We ran DD-RSH-CAM on ordered InP0.75As0.25 (space group P3m1) (+2.4% uniaxial strain parallel to [0001]) and found that its calculated smallest valence-to-conduction band gap at the same k-point is 0.843 eV.

We ran GGA-PBEsol on Cs2K2ZnP2 (space group R-3m) and found that its bulk modulus B_0 is 15 GPa.

We ran PET-OMat-S (machine-learned potential) on Pt5PdSi3 (space group Amm2) and found that its wavenumber of the lowest-lying optical phonon at the Brillouin zone centre (negative if imaginary) is 49.40 1/cm.

We ran GGA-PBEsol on Mn5Si (space group Cmmm) (8 GPa) and found that its largest Mn–ligand distance in the first coordination shell is 2.380 Å and its change in cell volume is -2.823 %.

When BaSrPd2Ge6 (space group Amm2) is calculated with SevenNet-l3i5 (machine-learned potential), the polycrystalline shear modulus in the Voigt-Reuss-Hill approximation is 17.10 GPa, the VRH Young's modulus is 46.99 GPa, the maximum zone-centre vibrational frequency of the computational cell is 187.1 1/cm, the ΔE_mix vs. I4mm BaPdGe3 and I4mm SrPdGe3 is 1.463 meV per atom, the Poisson's ratio (Voigt–Reuss–Hill average) is 0.374 and the polycrystalline P-wave velocity is 3.584 km/s.

We ran SOGGA on Ir2Rh2Cu (space group Cm) and found that its average DOS within approximately ±0.4 eV of the Fermi level is 1.037 states/eV per atom.

We ran mBEEF on ordered Al0.5In0.5Pt (space group Cmcm) (remark: doubtful: it includes the strain energy of another functional's geometry) and found that its formation energy is -0.8 eV per atom.

In experiments on unstrained Sr3Al2O6 (Pa-3), the band gap is 6.3 eV. When Sr3Al2O6 (space group I4/mmm) ((001) biaxial strain, ε = +1.6%) is calculated with mTASK, the calculated smallest valence-to-conduction band gap at the same k-point is 4.517 eV.

We ran MS0 on Sr2AgAuO4 (space group C2/m) and found that its formation energy is -1.7 eV per atom.

When NbTi5C6 (space group P-3m1) is calculated with optB86b-vdW, the average DOS within approximately ±0.4 eV of the Fermi level is 0.226 states/eV per atom.

We ran GGA-PBEsol on TiTa3Nb2C6 (space group P3m1) and found that its intrinsic resistivity at 300 K is 19 uOhm cm.

As measured, Fe (fcc, Fm-3m) has an ordered moment of 0.7 μB (for Fe, metastable fcc phase). We ran DFT-LDA on ω-Fe (space group P6/mmm) and found that its average DOS within approximately ±0.2 eV of the Fermi level is 1.379 states/eV per atom, its ⟨v_F⟩ is 2.254 10⁵ m/s, its spin polarization P close to the Fermi level is -42.28 % and its maximum spin magnetic moment on a single atom is 2.503 μB.

We ran GGA-PBEsol on Ca2Li3Ga (space group Cm) and found that its wavenumber of the lowest-lying optical phonon at the Brillouin zone centre (negative if imaginary) is 79.58 1/cm, its dimensionless electron–phonon coupling λ_el-ph is 0.386 and its electronic mean free path at T = 300 K is 4.847 nm.

When B4P2AsSb (space group R3m) is calculated with GGA-PBEsol, the formation energy is 0.0 eV per atom.

When CaLaIn4 (space group Imm2) is calculated with GGA-PBEsol, the average DOS within approximately ±0.2 eV of the Fermi level is 0.567 states/eV per atom.

As measured, BaRuO3 (R-3m) has a volume of 13.78 Å³/atom (diffraction). We ran GGA-PBEsol on 9R-BaRuO3 (space group R-3m) and found that its V/N is 13 Å3/atom.

When InAlPAs (space group P3m1) is calculated with WC, the formation energy is -0.3 eV per atom.

We ran r²SCAN on CrIr5 (space group Cmmm) and found that its formation energy is -0.1 eV per atom.

When titanite-type CaGe2O5 (space group C2/c) is calculated with r²SCAN, the shortest bond length from Ge to its first coordination sphere is 1.751 Å and the largest Ge–ligand distance in the first coordination shell is 1.943 Å.

We ran r²SCAN on In5AlP4Sb2 (space group P3m1) (-1.5% uniaxial strain parallel to [1-100]) (remark: without LO-TO splitting) and found that its top zone-centre optical mode is 428 1/cm.

We ran GGA-PBEsol on Pb2HfZrO6 (space group R3) (remark: doubtful: the cell may not be fully relaxed) and found that its V/N is 16 Å3/atom.

We ran MACE-MPA-0 (machine-learned potential) on SrZrCo2 (space group P4/mmm) and found that its wavenumber of the lowest-lying optical phonon at the Brillouin zone centre (negative if imaginary) is 69.34 1/cm.

When YW2Si2C (space group P4/mmm) is calculated with SevenNet-l3i5 (machine-learned potential), the wavenumber of the lowest-lying optical phonon at the Brillouin zone centre (negative if imaginary) is 91.31 1/cm.

When ZrRhSi (space group Pnma) is calculated with SCAN, the average DOS within approximately ±0.4 eV of the Fermi level is 0.594 states/eV per atom.